Calculated properties

According to r2SCAN-L, orthorhombic PdSnSb2 (space group Cmmm, No. 65) has a formation energy of -0.1 eV atom⁻¹. At the DFT (PBEsol) level, monoclinic ordered Sn0.2Si0.2Ge0.6 (space group C2/m, No. 12) shows a formation energy of 0.0 eV atom⁻¹. At the PET-MAD-S 1.6 (machine-learned potential) level, Hf2ZrN2 (space group R-3m) shows a Hill-averaged shear modulus G_H of 108.9 GPa, a VRH Young's modulus of 272.1 GPa, a second-order elastic constant C11 of 326.0 GPa, a second-order elastic constant C12 of 88.38 GPa, a second-order elastic constant C13 of 115.0 GPa and a second-order elastic constant C33 of 341.0 GPa. According to revPBE0, tetragonal ordered ZnS0.25Se0.25Te0.5 (space group I-42m, No. 121) has a second-order elastic constant C44 of 35.31 GPa, a maximum zone-centre vibrational frequency of the computational cell of 265.9 cm^-1, a VRH Poisson's ratio of 0.285, a polycrystalline longitudinal elastic wave velocity v_l of 4.187 km s⁻¹, a transverse sound velocity v_t of the polycrystalline aggregate of 2.294 km s⁻¹ and a Debye characteristic temperature from elastic data of 258.5 K. At the r2SCAN meta-GGA level, monoclinic Ge5C3 (space group Cm, No. 8) (-1% isotropic strain within the (001) plane) shows a N(E) within ~0.2 eV of E_F of 0.110 states/eV per atom, an E_strained − E_unstrained of 2.012 meV per atom and a mean in-plane stress (negative in compression) of -2.226 GPa. At the HSE06 hybrid DFT level, CaLaNi2Si4 (space group Amm2) (+3% biaxial strain in the (100) plane) shows a V/N of 18 Å3/atom. Experimentally, LaVO4 (P21/c) has a volume of 13.91 Å³/atom (diffraction). At the r2SCAN meta-GGA level, t-LaVO4 shows a V/N of 15 Å3/atom. At the r2SCAN0 level, cubic YRhTe (space group F-43m, No. 216) ((111) biaxial strain, ε_∥ = -2.4%, ε_⊥ = 0) shows a theoretical band-gap energy of 1.8 eV.